Computed values

Formula, Symmetry, Case, Theory, V/N [Å3/atom], expt.
dizirconium carbide, Pnma, -, PET-OMat-S (machine-learned potential), 17.3, -
WTi2IrO8, Cmm2, -1.5% uniaxial deformation along [001], PBEsol, 10.6, -
Mo2WPt6Cu3, Cmmm, -, PBEsol, 14.1, -
Hf2ZrO, Cc, -0.5% equibiaxial strain in (001), MACE-MPA-0 (machine-learned potential), 17.4, -
BaRh3Zn2, P6/mmm, -3.6% equibiaxial strain in (0001), LDA, 16.4, -
Co3Pd5, P4/mmm, -, BEEF-vdW, 14.1, -
Mg2ZnHgSe4, Cm, -2% uniaxial deformation along [100], HSE06, 26.0, -
TiS, P-6m2, +1.6% biaxial strain in the (11-20) plane, GFN1-xTB (tight binding), 16.0, unstrained TiS (R-3m): volume 14.86 Å³/atom (diffraction)
Sc6Sn2C, P-3m1, -, r2SCAN, 20.8, -
BrI, Cmcm, -3% biaxial strain in the (001) plane, HSE06+D3, 40.3, -
Ga4AsSb3, I-42m, -, PET-OMat-S (machine-learned potential), 28.4, -
HfHgGa2, P4/mmm, -, HSE06, 18.2, -
Co2NiCu4, P1, -, EAM (force field), 11.5, -
MgGa, C2/m, +0.8% uniaxial deformation along [001], BEEF-vdW, 20.0, unstrained MgGa (I41/a): volume 19.16 Å³/atom (diffraction)
C6H12Se2, P-1, at 1 GPa, HSE06+D3, 9.8, -
In3HfRh8, P3m1, -, r2SCAN+SOC, 16.3, -